Simulation summary

## GeSi7 in Pm, +2.4% uniaxial strain along [001], other dimensions held
PET-MAD-S 1.6 (machine-learned potential) results
remark: without LO-TO splitting
top optical phonon: 490 cm-1

## Si3C5, two-dimensional structure, +0.8% biaxial strain in its plane
LDA results
calculated band gap: 0.78 eV

## Ga3Al2InN3P3 in P31m
PET-MAD-S 1.6 (machine-learned potential) results
lowest optical phonon at the zone centre (negative if imaginary): 97.32 cm⁻¹

## CoPt3Al6 in P3m1
SevenNet-0 (machine-learned potential) results
shear modulus (Hill average): 33.59 GPa
Young's modulus (Hill average): 92.97 GPa
elastic constant C11: 184.4 GPa
elastic constant C12: 116.6 GPa
elastic constant C13: 101.2 GPa
elastic constant C33: 195.6 GPa

## ordered ZrSe1.5Te0.5 in P-3m1
PBE+D3(BJ) results
energy of formation: -1.22 eV/atom

## Hf4SeS3Te4, two-dimensional structure
PBEsol results
lattice constant a: 7.494 Å
mean distance to the nearest neighbour: 2.644 Å
height between the outermost atoms: 3.400 Å
shortest distance from Hf to its first shell of neighbours: 2.511 Å
longest distance from Hf to its first shell of neighbours: 2.877 Å

## Au2Cu in P63/mmc
PBE results
density of states within about 0.2 eV of the Fermi level: 0.284 states/eV per atom

## B2 MgAu in Pm-3m
PBEsol results
density: 10.65 g/cm³
mean distance to the nearest neighbour: 2.820 Å
lattice constant a: 3.256 Å
mean distance from the Au site to its 8 nearest neighbours: 2.820 Å
measured: a = 3.259 Å (diffraction)

## CuAu3 in Pm-3m
PBE results
lowest optical phonon at the zone centre (negative if imaginary): 78.05 cm⁻¹

## Y2ScInN4 in R3m
PBE results
volume: 13.6 Å³/atom

## V2WTa in Fm-3m
PET-OMat-S (machine-learned potential) results
lowest optical phonon at the zone centre (negative if imaginary): 131.2 cm⁻¹

## Mo2SeTe3 in P3m1, +0.75% biaxial strain in the (0001) plane
LDA results
remark: doubtful
mean electron mass: 0.85 m_e

## 2H-tungsten telluride in P63/mmc, +1.5% uniaxial strain along [1-100], other dimensions held
HSE06@PBE results
calculated smallest direct gap: 1.339 eV

## nickel monoxide in R-3m, -2.4% uniaxial strain along [0001]
PBEsol results
hole mass (harmonic mean over directions): 0.856 m_e
largest spin moment on one atom: 1.261 μB
energy relative to the unstrained cell: 2.402 meV/atom
uniaxial stress, positive in tension: -3.523 GPa
measured: unstrained NiO (rhombohedral, R-3m): ordered moment 2 μB (for Ni, neutron diffraction); unstrained NiO (rocksalt, Fm-3m): hole mass 6 m_e

## ScGa3O6 in R3, +0.75% uniaxial strain along [11-20]
GFN1-xTB (tight binding) results
volume: 10.1 Å³/atom

## AgCuVO3 in Pnna
PBE+U results
volume: 11.5 Å³/atom